First-principles data

Within r²SCAN+D4, Li3NaF4 [Pm-3m] is found to have a volume per atom of 9.2 Å^3/atom. When AuCu3 (Pm-3m) is measured, the volume is 13.08 Å³/atom (diffraction). Within GGA-PBEsol, L12 AuCu3 [Pm-3m] is found to have a volume per atom of 12.8 Å^3/atom. Bi2InSbSe6 [Cm] was studied in PBE+D3(BJ), where its volume per atom equals 27.1 Å^3/atom. Within SevenNet-l3i5 (machine-learned potential), FeLaSi [P4/nmm] is found to have a volume per atom of 20.0 Å^3/atom. In experiments on FeB (Pnma), the volume is 8.23 Å³/atom (300 K, diffraction). Within PET-OMat-S (machine-learned potential), beta-FeB [Pnma] is found to have a volume per atom of 8.0 Å^3/atom. W2MoNbSe8 [Pmm2] was studied in r²SCAN+D3(BJ), where its volume per atom equals 20.8 Å^3/atom. PbSnGe2Se2S2 [P1] was studied in SevenNet-0 (machine-learned potential), where its volume per atom equals 26.1 Å^3/atom. When ScN (Fm-3m) is measured, the volume is 10.94 Å³/atom (diffraction). Within r²SCAN+D3(BJ)-ATM, rock-salt scandium mononitride [Fm-3m] is found to have a volume per atom of 11.3 Å^3/atom. Within optB88-vdW, RbKS3 [Cmc21] is found to have a volume per atom of 28.2 Å^3/atom. Within MACE-MPA-0 (machine-learned potential), TaSiC2 [P63mc] is found to have a volume per atom of 12.5 Å^3/atom. Within rigid-ion Morse (force field), Ba6SiGeO10 [I-42m] is found to have a volume per atom of 17.3 Å^3/atom. Within MACE-MPA-0 (machine-learned potential), Al2NAs [P3m1] is found to have a volume per atom of 16.0 Å^3/atom.